In experiments on NiTiO3 (trigonal, R-3), the ordered moment is 2.2 μB (for Ni, 4.2 K). With PBEsol+U, we obtain for nickel(II) titanate (NiTiO3) (R32) (R32 ordered phase, 88% dissimilar pairs) (remark: not the ground state) a largest spin moment on one atom of 1.692 μB.

Calculations on K3CrO8 (I-42m) with HSE06 yield a largest spin moment on one atom of 1.143 μB.

As measured, LaCrO3 (Pnma) has an ordered moment of 2.8 μB (powder, for Cr, neutron diffraction). Calculations on lanthanum chromite (LaCrO3) (R-3c) with LDA yield a largest spin moment on one atom of 2.744 μB.

With PBEsol, we obtain for Co2PtNi (Amm2) (-4.5% (100) biaxial strain) a largest spin moment on one atom of 1.796 μB and an energy relative to the unstrained cell of 82.41 meV/atom.

Calculations on Sr4TlV3O12 (I4/mmm) with PBE+U yield a largest spin moment on one atom of 0.970 μB.

With PBEsol, we obtain for Ca2LaRuO6 (C2/m) a largest spin moment on one atom of 1.967 μB.

With LDA, we obtain for Ca2IrAlO6 (C2/m) a largest spin moment on one atom of 0.000 μB.

Calculations on K2MnFeC6N6 (Fm-3m) with HSE06 yield a largest spin moment on one atom of 4.556 μB.

With HSE06+D3(BJ), we obtain for TiVPtS6 (Cm) (-3% biaxial strain in the (010) plane) a largest spin moment on one atom of 1.166 μB.

Calculations on ordered CrSeCl0.5I0.5 (Pmm2) (+3% (001) biaxial strain) with r2SCAN+SOC yield a largest spin moment on one atom of 3.201 μB and a largest orbital moment on one atom, in size of 0.019 μB.

Calculations on Na2OsCl6 (R-3) (-0.5% (0001) biaxial strain) with r2SCAN+rVV10 yield a largest spin moment on one atom of 1.341 μB, an energy relative to the unstrained cell of 0.163 meV/atom and a mean in-plane stress, positive in tension of -0.232 GPa.

Calculations on Sr2CuCrO3S (Pmmn) (parallel spin alignment) with WC+U yield a largest spin moment on one atom of 2.523 μB.

With PBE0, we obtain for CoGeF4 (C2/c) a largest spin moment on one atom of 2.709 μB.

With HISS, we obtain for Cr4AgHgSe8 (F-43m) (↑↑↓↓ spin order) a largest spin moment on one atom of 2.929 μB and an energy relative to the parallel start of 70.61 meV per Cr atom.

Calculations on VCdBr4 (C2/m) (parallel spin alignment) with LDA yield a largest spin moment on one atom of 2.551 μB.

With PBEsol, we obtain for MgMnCoPt (P-43m) (remark: doubtful: the result may have an error that comes from the set-up or the analysis) a largest spin moment on one atom of 3.064 μB.

Calculations on Ba2VO3 (C2/m) (same cell size and shape as Sr2VO3) with HISS yield a largest spin moment on one atom of 2.332 μB.

With PBEsol, we obtain for BaNiO2 (P3_121) (same cell size and shape as BaZnO2) a largest spin moment on one atom of 1.423 μB.

Calculations on SrCr2O5 (P2_1/m) with LDA yield a largest spin moment on one atom of 1.681 μB.

With HSE06+D3(BJ), we obtain for VPt2SSe5 (Cm) a largest spin moment on one atom of 1.354 μB.

With PBEsol+SOC, we obtain for LiSc2OsO6 (P2_1/c) a largest spin moment on one atom of 1.761 μB and a largest orbital moment on one atom, in size of 0.113 μB.

With r2SCAN, we obtain for cesium hexafluoromanganate(IV) (Cs2MnF6) (P-3m1) ((0001) plane strained biaxially by +2%, remaining dimensions unchanged) a largest spin moment on one atom of 2.786 μB.

With r2SCAN, we obtain for Sc3FeO6 (Cmc21) (remark: not the ground state) a largest spin moment on one atom of 3.935 μB and a median energy of the optical transitions of 7.564 eV.

With CAM-B3LYP, we obtain for CsAgRuCl6 (P312) a largest spin moment on one atom of 1.577 μB.

Calculations on C6H6Cl6FeO9Ru2 (P-1) with r2SCAN yield a largest spin moment on one atom of 3.504 μB.

With HSE06, we obtain for Na2VS2F (C2/m) a largest spin moment on one atom of 1.821 μB.

With WC, we obtain for Cu4CoSi2S7 (C2) (remark: not the ground state) a largest spin moment on one atom of 2.216 μB.

Experiment gives CrB2 (P6/mmm) an ordered moment of 0.5 μB (for Cr, in a cycloidal order, by neutron scattering, on a very thin sample). Calculations on chromium diboride (CrB2) (Cmmm) (spin spiral, turn angle 90°) with LDA yield a largest spin moment on one atom of 0.960 μB.

Calculations on SrRuTeO6 (P312) (-0.75% biaxial strain in the (0001) plane) with PBEsol yield a largest spin moment on one atom of 1.228 μB, an energy relative to the unstrained cell of 1.348 meV/atom and a mean in-plane stress, positive in tension of -2.045 GPa.

With mBEEF, we obtain for manganese selenide (MnSe) (P6_3/mmc) (↑↑↓↓ spin order) (remark: doubtful: it relaxed to a cell whose proportions differ from the given one's by over 8%) a largest spin moment on one atom of 4.439 μB and an energy relative to the parallel start of -87.30 meV per Mn atom.

Calculations on Hf2TiVO8 (C2/m) with HSE06 yield a largest spin moment on one atom of 0.998 μB.

With SCAN, we obtain for RuAgF6 (R-3) (-1.2% strain applied along the [0001] axis) (remark: doubtful: the run may have ended in a false, metastable or unconverged electronic or spin state) a largest spin moment on one atom of 0.371 μB.